Compound & Space group & Case & Theory & Remark & Result & experiment \\
\hline
Ba2CuO2F & #166 & under biaxial strain of -1% in the (0001) plane & DFT (PBEsol) & without LO-TO splitting & top optical phonon 646 cm-1 & - \\
rhombohedral BiAlO3 & - & +2.4% biaxial (11-20) strain at constant perpendicular cell length & DFT (PBEsol) & - & energy relative to the unstrained cell 11.56 meV/atom; mean in-plane stress, positive in tension 6.508 GPa & - \\
ScPt2Zn & #69 & - & DFT (PBEsol) & doubtful: it relaxed to a cell whose proportions differ from the given one's by over 8% & volume 15.3 Å³/atom & - \\
Sr3S2Te & #164 & - & TASK & - & mean electron mass 0.41 m_e & - \\
Mg2NCl & #166 & - & DD-RSH-CAM & - & computed band gap 4.51 eV & - \\
F & R-3m & - & BLYP+D3 & without LO-TO splitting & top optical phonon 915 cm-1 & - \\
NiCo3 & #221 & - & LAK & - & volume 11.4 Å³/atom & - \\
TaRh & #123 & - & DFT (PBEsol) & - & energy of formation -0.48 eV/atom & - \\
Ge5SSe2Te2 & #160 & - & HISS & doubtful: it relaxed to a cell whose proportions differ from the given one's by over 8% & volume 24.8 Å³/atom & - \\
rhombohedral Se & #148 & - & r2SCAN+D3(BJ) & - & volume 27.4 Å³/atom & volume = 27.51 Å³/atom (diffraction) \\
BaSrCa2N8 & #3 & - & DFT (PBEsol) & - & energy of formation -0.62 eV/atom & - \\
SrGa2S2Se2 & #66 & - & HSE06 hybrid DFT & without LO-TO splitting & top optical phonon 380 cm-1 & - \\
Cs4KNaAt6 & #12 & - & HSE06 hybrid DFT & - & computed band gap 3.77 eV & - \\
WTiSi3C5 & P3m1 & -2.4% uniaxial strain along [11-20] & DFT (PBEsol) & doubtful: the cells may differ in a second way, such as a distortion that only some of them made, so their differences needn't come from the stated change & density of states within about 0.2 eV of the Fermi level 0.250 states/eV per atom; energy relative to the unstrained cell 3.415 meV/atom; uniaxial stress, positive in tension -7.018 GPa & - \\
L12 Cu3Al & - & - & HSE06 hybrid DFT & - & volume 12.5 Å³/atom & - \\
WAlSe4 & #65 & - & optB88-vdW & - & density of states within about 0.4 eV of the Fermi level 0.671 states/eV per atom & - \\